First-principles data

r²SCAN run on Ta₄Mo₃Cr (space group No. 123) finished: interband part of Im ε(ω) at a photon energy of 0.5 eV = 76, interband part of Im ε(ω) at a photon energy of 0.75 eV = 38, interband part of Im ε(ω) at a photon energy of 1 eV = 35, interband part of Im ε(ω) at a photon energy of 1.25 eV = 26, interband part of Im ε(ω) at a photon energy of 1.5 eV = 18, interband part of Im ε(ω) at a photon energy of 2 eV = 17
r2SCAN+rVV10 run on CaLa₂MgN (space group No. 123) finished: interband part of Im ε(ω) at a photon energy of 0.5 eV = 47, interband part of Im ε(ω) at a photon energy of 0.75 eV = 25, interband part of Im ε(ω) at a photon energy of 1 eV = 17, interband part of Im ε(ω) at a photon energy of 1.25 eV = 11, interband part of Im ε(ω) at a photon energy of 1.5 eV = 11, interband part of Im ε(ω) at a photon energy of 2 eV = 12
r2SCAN+rVV10 shifted to the HSE06 gap run on Be2(BO3)(OH)·H2O (space group P1) finished: refractive index n_c at 589 nm = 1.49, refractive index n along b* at 589 nm = 1.56, refractive index along the a axis at 589 nm = 1.58; vs experiment: Be2(BO3)(OH)(H2O) (berborite): refractive index 1.485 (at 589 nm, along c), refractive index 1.58 (at 589 nm, in the basal plane)
r2SCAN+rVV10 run on Cu₂InTe₃ (space group No. 9) finished: B_0 = 56 GPa
r²SCAN run on Ba₂Au₃Zn₄Bi (space group No. 115) finished: shortest Au–Zn bond length = 2.59 Å, shortest Zn–Bi bond length = 2.83 Å, shortest Ba–Zn bond length = 3.48 Å
r²SCAN run on Nb (space group No. 70) finished: intraband plasma frequency = 7.75 eV, √⟨v_F²⟩ = 6.29 ×10⁵ m/s, bulk resistivity × electron mean free path = 5.40 ×10⁻¹⁶ Ω m², min. plasma freq. = 7.01 eV, maximum Drude plasma frequency = 8.79 eV, resistivity scaling figure of merit ρλ for the best axis = 4.37 ×10⁻¹⁶ Ω m²; vs experiment: Nb (Im-3m): plasma energy 7.21 eV (from infrared Drude fit, optical), product of resistivity and mean free path 3.7 10⁻¹⁶ Ω m² (the empirical constant of Goodman and Kuhn)
r²SCAN run on Sr₂AuSn (space group No. 11) finished: reflectance at 450 nm = 43 %, reflectance at 550 nm = 48 %, reflectance at 633 nm = 54 %, reflectance at 650 nm = 55 %
r²SCAN run on La₂Mn₂Cu₁₅ (space group No. 166) finished: formation enthalpy = -0.09 eV atom⁻¹